Simulation summary

When AlSi₂P (#122) is calculated with HSE06 hybrid DFT, the calculated minimum direct band gap is 1.21 eV.

We ran HSE06 hybrid DFT on CsNbN2 (Fd-3m) and found that its calculated minimum direct band gap is 2.58 eV.

We ran HSE06 hybrid DFT on RbLiBr2 (Cmcm) and found that its calculated minimum direct band gap is 5.57 eV and its calculated band gap with SOC is 5.46 eV.

When Ti₃SrO₇ (#11) is calculated with HSE06 hybrid DFT, the calculated minimum direct band gap is 4.57 eV, the mass per unit volume is 4.27 g/cm3 and the energy above the convex hull of competing phases is 4 meV/atom.

When Mo₂MgO₄ (#227) is calculated with r2SCANh, the calculated minimum direct band gap is 2.49 eV, the mass per unit volume is 5.70 g/cm3 and the energy above the convex hull of competing phases is 119 meV/atom.

We ran HSE06 hybrid DFT on Zn2PBr (I-42d) and found that its calculated minimum direct band gap is 2.89 eV.

When CuAlCr4S8 (F-43m) is calculated with r2SCAN meta-GGA, the calculated minimum direct band gap is 1.33 eV.

When ZrMgN₂ (#141) is calculated with r2SCANh, the calculated minimum direct band gap is 1.62 eV, the mass per unit volume is 5.24 g/cm3 and the energy above the convex hull of competing phases is -123 meV/atom.

When Ag2SnTeSe2 (Cmc21) is calculated with HSE06 hybrid DFT, the calculated minimum direct band gap is 0.75 eV and the calculated band gap with SOC is 0.62 eV.

When SiTeS (#14) is calculated with HSE06 hybrid DFT, the calculated minimum direct band gap is 2.75 eV.

We ran HSE06 hybrid DFT on Mg4VO5 (C2/m) and found that its calculated minimum direct band gap is 3.43 eV, its mass per unit volume is 4.02 g/cm3 and its energy above the convex hull of competing phases is 1 meV/atom.

When antimony monoiodide (#12) is calculated with HSE06 hybrid DFT, the calculated minimum direct band gap is 1.34 eV.

When ordered Cd₀.₂Zn₀.₈S (#156) is calculated with HSE06 hybrid DFT, the calculated minimum direct band gap is 2.57 eV and the calculated band gap with SOC is 2.54 eV. In experiments on Cd0.2Zn0.8S (alloy, F-43m), the band gap is 3.25 eV (film, 190 nm, optical absorption).

When magnesium zirconate (#161) is calculated with r2SCAN0, the calculated minimum direct band gap is 7.70 eV, the calculated band gap with SOC is 7.67 eV, the mass per unit volume is 4.80 g/cm3 and the energy above the convex hull of competing phases is 53 meV/atom.

We ran HSE06 hybrid DFT on HoICl2 (C2/m) (remark: 4f levels left out) and found that its calculated minimum direct band gap is 4.67 eV.

We ran HSE06 hybrid DFT on zinc blende gallium(III) nitride and found that its calculated minimum direct band gap is 2.97 eV. Experimentally, it has a band gap of 3.3 eV (zincblende, 0 K, direct).

When BaAlF5 (P212121) is calculated with HSE06 hybrid DFT, the calculated minimum direct band gap is 10.01 eV and the calculated band gap with SOC is 10.01 eV.

When SnMnTl₂Te₄ (#121) is calculated with HSE06 hybrid DFT, the calculated minimum direct band gap is 0.94 eV and the calculated band gap with SOC is 0.78 eV.

We ran HSE06 hybrid DFT on SnP2Se6 (R3) and found that its calculated minimum direct band gap is 1.58 eV.

We ran HSE06 hybrid DFT on NbErN₂ (#194) (remark: 4f levels left out) and found that its calculated minimum direct band gap is 0.76 eV.

When Sr₂VO₉As₂ (#9) is calculated with HSE06 hybrid DFT, the calculated minimum direct band gap is 3.44 eV, the mass per unit volume is 4.71 g/cm3 and the energy above the convex hull of competing phases is -11 meV/atom.

We ran HSE06 hybrid DFT on MgSr₂TeO₆ (#12) and found that its calculated minimum direct band gap is 4.58 eV.

When strontium magnesium tantalate (#164) is calculated with HSE06 hybrid DFT, the calculated minimum direct band gap is 5.12 eV.

We ran r2SCAN+U on VFeSbO₆ (#102) and found that its calculated minimum direct band gap is 1.66 eV and its calculated band gap with SOC is 1.66 eV.

When silver tetrathiophosphate (#31) is calculated with HSE06 hybrid DFT, the calculated minimum direct band gap is 2.24 eV. In the lab, it shows an optical gap of 2.43 eV (at room temperature, by diffuse reflectance).

When V₄CuLi₃O₁₂ (#5) is calculated with HSE06 hybrid DFT, the calculated minimum direct band gap is 1.97 eV.

When IrSbSe4 (C2/m) is calculated with HSE06 hybrid DFT, the calculated minimum direct band gap is 0.69 eV and the calculated band gap with SOC is 0.32 eV.

We ran HSE06 hybrid DFT on MnCr2O8 (P-3) and found that its calculated minimum direct band gap is 2.95 eV.

We ran HSE06 hybrid DFT on BeZnTe₂ (#115) and found that its calculated minimum direct band gap is 2.79 eV and its calculated band gap with SOC is 2.22 eV.

We ran HSE06 hybrid DFT on rubidium tetrafluoroaluminate (#127) and found that its calculated minimum direct band gap is 9.66 eV.

We ran HSE06 hybrid DFT on MoZnN₂ (#186) and found that its calculated minimum direct band gap is 2.04 eV.

When Ca3Mn2O7 (Cmc21) is calculated with r2SCAN+U, the calculated minimum direct band gap is 1.59 eV. In experiments on Ca3Mn2O7 (Cmc21), the band gap is 1.29 eV (polycrystal, 295 K, diffuse reflectance).